monoclinic Ac1 Ce1 Rb2 S4 (space group P2/m)
functional: DFT-HSE06
computed least direct gap: 3.19 eV

orthorhombic Au2 Na1 P1 Se4 (space group I222)
functional: r2SCAN+rVV10
computed least direct gap: 1.11 eV
computed band gap with spin-orbit coupling: 1.06 eV

triclinic C<sub>34</sub>H<sub>18</sub>O<sub>20</sub>Sr<sub>5</sub> (space group P-1)
functional: DFT-HSE06
computed least direct gap: 4.66 eV
computed band gap with spin-orbit coupling: 4.66 eV

orthorhombic S4 Sn2 Sr1 (space group Pnma)
functional: DFT-HSE06
computed least direct gap: 2.23 eV
computed band gap with spin-orbit coupling: 2.05 eV
computed least direct gap with spin-orbit coupling: 2.22 eV

MnGa2I2Cl6 (space group C2/m)
functional: DFT-HSE06
computed least direct gap: 3.84 eV
computed band gap with spin-orbit coupling: 3.64 eV

triclinic C<sub>20</sub>H<sub>14</sub>O<sub>2</sub> (space group P-1)
functional: DFT-HSE06
computed least direct gap: 3.60 eV
computed band gap with spin-orbit coupling: 3.58 eV

tetragonal As1 Be1 K1 O4 (space group I-4)
functional: DFT-HSE06
computed least direct gap: 6.46 eV
computed band gap with spin-orbit coupling: 6.46 eV

gamma-Li<sub>3</sub>VO<sub>4</sub>
functional: DFT-HSE06
computed least direct gap: 5.63 eV
computed band gap with spin-orbit coupling: 5.62 eV
experiment: Li3VO4 (Pmn21): optical gap = 3.87 eV (single crystal, UV-visible transmission edge)

K2CaCu2Br6 (space group C2/m)
functional: DFT-HSE06
computed least direct gap: 3.78 eV
computed band gap with spin-orbit coupling: 3.65 eV

Sr2Cu(PO4)2 (space group C2/m)
functional: DFT-HSE06
computed least direct gap: 4.26 eV

CaSe2 (space group C2/c)
functional: DFT-HSE06
computed least direct gap: 1.25 eV
computed band gap with spin-orbit coupling: 1.17 eV

orthorhombic C<sub>4</sub>H<sub>11</sub>NO<sub>4</sub> (space group Pca2<sub>1</sub>)
functional: DFT-HSE06
computed least direct gap: 6.70 eV
computed band gap with spin-orbit coupling: 6.70 eV

triclinic PtC<sub>10</sub>N<sub>2</sub>H<sub>8</sub>Cl<sub>2</sub>F<sub>2</sub> (space group P-1)
functional: r2SCAN+rVV10
computed least direct gap: 2.62 eV
computed band gap with spin-orbit coupling: 2.42 eV

Na2PoO2(OH)4 (space group C2/c)
functional: DFT-HSE06
computed least direct gap: 3.17 eV
computed band gap with spin-orbit coupling: 3.21 eV
computed least direct gap with spin-orbit coupling: 3.21 eV

monoclinic C<sub>16</sub>H<sub>14</sub>BrNO<sub>2</sub> (space group P2<sub>1</sub>)
functional: DFT-HSE06
computed least direct gap: 4.73 eV
computed band gap with spin-orbit coupling: 4.67 eV

BaC2O2N2 (space group R-3c)
functional: DFT-HSE06
computed least direct gap: 6.04 eV
computed band gap with spin-orbit coupling: 6.00 eV

monoclinic Ag3 Mn1 O4 (space group C2/c)
functional: DFT-HSE06
computed least direct gap: 1.59 eV

Na6NiO4 (space group Cc)
functional: DFT-HSE06
computed least direct gap: 2.37 eV

trigonal Ca1 Cl6 K1 Nd1 (space group P-31c)
functional: DFT-HSE06
remark: 4f levels left out
computed least direct gap: 6.50 eV

monoclinic Br5 Cu1 Mn2 (space group Cm)
functional: DFT-HSE06
computed least direct gap: 3.83 eV

orthorhombic Ba2 H8 O8 Pt1 (space group Pbca)
functional: DFT-HSE06
computed least direct gap: 4.40 eV
computed band gap with spin-orbit coupling: 4.37 eV
computed least direct gap with spin-orbit coupling: 4.37 eV

triclinic C<sub>18</sub>H<sub>16</sub>O<sub>3</sub> (space group P-1)
functional: DFT-HSE06
computed least direct gap: 4.21 eV
computed band gap with spin-orbit coupling: 4.20 eV

trigonal Al1 Cl6 Mg1 Na1 (space group P-31c)
functional: DFT-HSE06
computed least direct gap: 6.55 eV
computed band gap with spin-orbit coupling: 6.45 eV

triclinic C<sub>16</sub>H<sub>10</sub>BrFO (space group P-1)
functional: DFT-HSE06
computed least direct gap: 3.03 eV
computed band gap with spin-orbit coupling: 3.01 eV